| Formula | Symmetry | System | experiment | Theory | Result |
|---|---|---|---|---|---|
| ordered Si₀.₅Sn₀.₅ | Imm2, #44 | under 4 GPa | - | MGGAC | calculated lowest direct bandgap 0.665 eV |
| ordered In₀.₂Al₀.₈P₀.₂As₀.₈ | R3m, #160 | ε_biax = +3% in the (0001) plane, all other strains zero | - | GW (G0W0 from r2SCAN) | calculated lowest direct bandgap 1.691 eV |
| CaSn₂Te₃ | Immm, #71 | - | - | HLE17 | calculated lowest direct bandgap 1.155 eV |
| RbGaH4 | F-43m | - | - | PBEsol | calculated lowest direct bandgap 4.749 eV |
| Sr₂SbI | R3̄m, #166 | - | - | r²SCAN | calculated lowest direct bandgap 1.744 eV |
| rubidium tetrabromopalladate(II) (Rb₂PdBr₄) | I4/mmm, #139 | - | - | DSH | calculated lowest direct bandgap 5.083 eV |
| ordered Ge₀.₅Si₀.₅O₂ | Cmmm, #65 | (010) plane strained biaxially by +0.8% | - | HSE06 | calculated lowest direct bandgap 5.041 eV |
| Li₂H₄O₂BrI | Pmm2, #25 | -0.5% uniaxial deformation along [001] | - | DD-RSH-CAM | calculated lowest direct bandgap 6.522 eV |
| zirconium(IV) sulfide (ZrS₂) | R3̄m, #166 | (0001) plane strained biaxially by -1.5% | - | HSE06+D3(BJ) | calculated lowest direct bandgap 2.529 eV |
| stannite-type copper cadmium tin selenide | - | +4.5% uniaxial deformation along [001] | unstrained Cu2CdSnSe4 (I-42m): band gap 0.96 eV | HSE06 | calculated lowest direct bandgap 0.683 eV; strain energy per atom 6.432 meV atom⁻¹; uniaxial stress σ (positive in tension) 1.899 GPa |
| SrLi2Te2 | I4/mmm | - | - | HSE03 | calculated lowest direct bandgap 2.364 eV |
| ordered Mg₀.₂₅Hg₀.₇₅Te₀.₂₅Se₀.₇₅ | Cm, #8 | - | - | evGW0@r2SCAN | calculated lowest direct bandgap 0.552 eV |
| NaGaSe2 | R-3m | on the lattice of InGaSe2 | - | MS2 | calculated lowest direct bandgap 0.683 eV |
| ordered In₀.₇₅Ga₀.₂₅Te₀.₂₅S₀.₇₅ | Pm, #6 | (001) plane strained biaxially by +0.5% | - | HSE06 | calculated lowest direct bandgap 2.058 eV |
| Mg2STe | P3m1 | +0.75% biaxial strain in the (0001) plane | - | HSE06 | calculated lowest direct bandgap 2.406 eV; strain energy per atom 0.781 meV atom⁻¹; half-trace of the in-plane stress tensor (compression negative) 0.568 GPa |
| InAl6N7 | R3m | +1% uniaxial strain along [0001] | - | HSE06 | calculated lowest direct bandgap 2.416 eV |
| ordered Ga₀.₅Al₀.₅Te₀.₅S₀.₅ | P3m1, #156 | (0001) plane strained biaxially by -0.8% | - | HSE06+D3(BJ) | calculated lowest direct bandgap 1.619 eV |
| B₅N₃PAs | Imm2, #44 | (100) plane strained biaxially by +1.5% | - | r²SCAN | calculated lowest direct bandgap 0.731 eV |
| AlBN₂ | R3m, #160 | under 3 GPa | - | HSE06 | calculated lowest direct bandgap 5.431 eV |
| GaAl₂BAs₄ | Amm2, #38 | lattice fixed to that of GaAl₂BP₄ | - | PBEsol | calculated lowest direct bandgap 0.378 eV |
| barium lithium orthosilicate (Li₂BaSiO₄) | I4̄2m, #121 | - | - | HSE06 | calculated lowest direct bandgap 6.472 eV |
| Hf₃GeO₈ | C2/m, #12 | - | - | HSE06 | calculated lowest direct bandgap 4.076 eV |
| SrAg₂PbCl₆ | R3̄, #148 | -1.5% uniaxial deformation along [11̄00] | - | MN12-SX | calculated lowest direct bandgap 4.758 eV |
| half-Heusler titanium cobalt antimonide | - | - | - | rSCAN | calculated lowest direct bandgap 1.896 eV |